At the r2SCAN-L level, ZnSe (zinc selenide) shows a lattice constant a of 5.681 angstrom. In experiments on it, a = 5.669 Å (300 K). According to vdW-DF-cx, rock salt ytterbium monoselenide has a lattice constant a of 5.754 angstrom. When it is measured, a = 5.93 Å. According to HSEsol, pyrite-type OsS2 in Pa-3 has a lattice constant a of 5.570 angstrom. Experiment gives OsS2 (Pa-3) a = 5.619 Å (pyrite). At the rev-vdW-DF2 level, Bi2O2Se (bismuth oxyselenide) in #139 shows a lattice constant a of 3.907 angstrom and a length of lattice vector c of 12.289 angstrom. Experiment gives it a = 3.88, c = 12.16 Å (tetragonal layered). At the HSEsol level, Ni2TiSn in Fm-3m shows a lattice constant a of 5.999 angstrom. Experimentally, it has a = 6.089 Å (diffraction). According to optB86b-vdW, stolzite (PWO) has a lattice constant a of 5.483 angstrom and a length of lattice vector c of 12.060 angstrom. Experiment gives it a = 5.44, c = 12.01 Å (tetragonal). At the revTPSS level, LaCuOS (lanthanum copper oxysulfide) in #129 shows a lattice constant a of 3.965 angstrom and a length of lattice vector c of 8.410 angstrom. When it is measured, a = 3.996, c = 8.517 Å (diffraction). According to GGA-PBE, double perovskite Ba2YbTaO6 has a lattice constant a of 8.469 angstrom. In the lab, it shows a = 8.39 Å (diffraction). According to SCAN, spinel manganese thiochromite has a lattice constant a of 10.070 angstrom. As measured, it has a = 10.129 Å (spinel). According to BLYP, Mn3Al2Si3O12 in #230 has a lattice constant a of 11.825 angstrom. Measurements on it find a = 11.64 Å (garnet). According to PBE+D3, 2D layered perovskite cesium antimony iodide has a lattice constant a of 8.397 angstrom and a length of lattice vector c of 10.379 angstrom. In the lab, it shows a = 8.407, c = 10.399 Å (layered polymorph, 300 K, powder XRD). At the r²SCAN level, PdCrO2 in R-3m shows a lattice constant a of 2.917 angstrom and a length of lattice vector c of 18.170 angstrom. Measurements on it find a = 2.923, c = 18.093 Å (delafossite, 300 K, hexagonal setting, synchrotron X-ray powder diffraction). According to r2SCANh, rutile-type iridium oxide has a lattice constant a of 4.484 angstrom and a length of lattice vector c of 3.152 angstrom. Experiment gives it a = 4.49, c = 3.14 Å (rutile). At the RPBE level, B1 barium oxide shows a lattice constant a of 5.641 angstrom. Measurements on it find a = 5.53 Å (rock salt). According to r²SCAN, CaC2 in I4/mmm has a lattice constant a of 3.864 angstrom and a length of lattice vector c of 6.389 angstrom. In the lab, CaC2 (I4/mmm) shows a = 3.88, c = 6.37 Å (CaC2 I, tI6). At the vdW-DF-cx level, Ca2Fe2O5 in Pnma shows a lattice constant a of 5.399 angstrom, a b lattice parameter of 14.656 angstrom and a length of lattice vector c of 5.530 angstrom. As measured, it has a = 5.425, b = 14.769, c = 5.598 Å (diffraction, on the paper's own axes).